Task: estimate the PBEsol result for ordered Al₀.₇₅In₀.₂₅ (space group I4/mmm).
Answer: density of states within about 0.2 eV of the Fermi level 0.405 states/eV per atom and mean Fermi velocity 14.42 10⁵ m/s

Task: estimate the HSE06@PBE result for Ruddlesden-Popper Ba2SnO4 (space group I4/mmm).
Answer: theoretical band gap 4.33 eV

Q: What does PET-OMAD-S (machine-learned potential) give for a (112̄0) slab of Cs₂GeCS (space group P6̄m2) (7.1 Å thick)?
A: The surface energy is -0.26 J/m2.

Q: What does WC give for a (101̄0) slab of wurtzite ZnTe (space group P6₃mc) (7.5 Å thick)?
A: The electron affinity is 3.57 eV.
In the lab, ZnTe (F-43m) shows an electron affinity of 3.53 eV.

Q: What does HSEsol give for the (100) surface of HfTiO4 (space group I-4m2) (3.9 Å film)?
A: The ionization energy is 8.38 eV.

Q: What does LDA give for a 2D sheet of FeTaSe₄ (iron tantalum selenide) (space group Cm) (4-layer slab) (remark: doubtful)?
A: The work function is 4.98 eV.

Task: estimate the PBEsol result for P_{Se} (site 2 of 3) in ordered Mg₀.₅Hg₀.₅Te₀.₂₅Se₀.₇₅ (space group R3m) (1 out of 12).
Answer: lattice constant a 4.332 Å, lattice constant c 42.48 Å, mean distance from the doped site to its 4 nearest neighbours 2.470 Å and change in volume per atom -1.031 %

Q: What does PBEsol give for the (0001) surface of alpha-quartz SiO2 (space group P3221) (7.3 Å film)?
A: The surface energy is 2.37 J/m2.
Measurements on SiO2 (quartz, P3121) find a mean surface energy of 0.78 J/m² (powder).

Q: What does r2SCAN give for a (110) slab of Li₂ZnGe (lithium zinc germanide) (space group F4̄3m) (10.8 Å thick)?
A: The work function is 3.29 eV.

Task: estimate the PBE+D3(BJ) result for a 2D sheet of ordered MoS₀.₅Se₁.₅ (space group P2/m) (3-layer slab) (remark: doubtful).
Answer: electron affinity 3.96 eV

Q: What does optB88-vdW give for intermetallic La₃Pt₃Bi₄ (space group I4̄3d)?
A: The density of states within about 0.4 eV of the Fermi level is 0.768 states/eV per atom.

Task: estimate the PBEsol result for a (010) slab of HfWO₄ (hafnium tungsten oxide) (space group Cmmm) (3.5 Å thick).
Answer: work function 4.77 eV

Task: estimate the PBEsol result for a 2D sheet of Si₄H (outermost H replaced by Br).
Answer: electron affinity 4.62 eV

Q: What does PET-OMat-S+D3(BJ) (machine-learned potential) give for V_{S}⁰ in ordered InTe₀.₅Se₀.₂₅S₀.₂₅ (space group P3m1) (32-atom supercell, elemental reference states)?
A: The formation energy is 2.56 eV.

Q: What does PBEsol give for a (0001) slab of alpha-Ga₂O₃ (space group R3̄c) (11.2 Å thick)?
A: The theoretical smallest direct gap is 2.860 eV.
When bulk Ga2O3 (α (corundum), R-3c) is measured, the smallest direct gap is 5.3 eV.

Task: estimate the PBEsol result for a (001) slab of PtCo₂Si₆ (platinum cobalt silicide) (space group Immm) (11.4 Å thick).
Answer: surface energy 2.00 J/m2

Q: What does r2SCAN give for Sn_{As} (site 3 of 3) in Al₆PAs₃Sb₂ (space group P1) (1 out of 6) (remark: doubtful: it includes the strain energy of another functional's geometry)?
A: The substitution energy is 2.37 eV.

Task: estimate the PBEsol result for a neutral W vacancy (site 2 of 2) in Hf3W3C5 (space group Cm) (33-atom cell).
Answer: density of states within about 0.4 eV of the Fermi level 0.313 states/eV per atom

Task: estimate the r²SCAN+rVV10 result for Sb_{Sn} (site 1 of 2) in a sheet of TaSn₃Se₈ (tantalum tin selenide) (1 out of 6).
Answer: work function 5.62 eV

Q: What does r2SCAN give for a (100) slab of ordered PbS₀.₈Se₀.₂ (space group C2/m) (12.3 Å thick)?
A: The mean distance to the nearest neighbour is 2.777 Å, the distance between the film's outermost nuclei is 10.91 Å and the shortest distance between two atoms is 2.682 Å.

Task: estimate the PBE result for Zn_{Sb}⁰ (site 2 of 3) in La₂NiZnSb₄ (lanthanum nickel zinc antimonide) (space group P4̄m2) (32-atom supercell, elemental reference states) (remark: doubtful).
Answer: formation energy 0.77 eV

Task: estimate the MS2 result for P_{C} (next to 3 Si and 1 Ta) in TaSiC₂ (space group R3m) (1 out of 14) (remark: doubtful: it includes the strain energy of another functional's geometry).
Answer: substitution energy -0.49 eV

Q: What does PBE0@PBE give for ordered In₀.₅Ga₀.₅Se (space group R3m)?
A: The theoretical smallest direct gap is 1.524 eV.

Task: estimate the PBE result for V_{Cu}⁰ in intermetallic Pt₂CuAl (space group P4/mmm) (32 atoms/cell).
Answer: mean outward shift of the defect site's first shell of neighbours -0.033 Å and largest shift of a host atom 0.054 Å

Q: What does PBEsol give for a (101̄0) slab of intermetallic CoNi (space group R3̄m) (3.5 Å thick)?
A: The surface energy is 2.76 J/m2.

Q: What does HSE06@PBE give for a sheet of 2H-WTe2 (space group P63/mmc) (2 layers)?
A: The ionization energy is 4.77 eV.

Q: What does PBE give for ordered PbS₀.₂Se₀.₈ (space group Immm)?
A: The volume is 29.5 Å³/atom.

Q: What does PBEsol give for Cuᵢ⁰ in ordered In₀.₂₅Ga₀.₂₅Al₀.₅N (space group Pm) (32 atoms/cell)?
A: The largest shift of a host atom is 0.186 Å.

Q: What does LDA give for a 2D sheet of 1T-TiTe₂ (2-layer slab)?
A: The work function is 5.07 eV.
In experiments on TiTe2 (1T-CdI2 type, P-3m1), the work function is 5.5 eV ((001) face, very-low-energy electron diffraction).

Q: What does HSE06 give for a sheet of Ge4Se3S?
A: The ionization energy is 4.86 eV.

Task: estimate the LDA result for ordered AsSbSe₁.₅Te₁.₅ (space group Cm).
Answer: density of states within about 0.2 eV of the Fermi level 0.070 states/eV per atom

Q: What does HSE06 give for ordered In₀.₅Al₀.₅Se₀.₅Te₀.₅ (space group Pm)?
A: The theoretical band gap is 1.33 eV.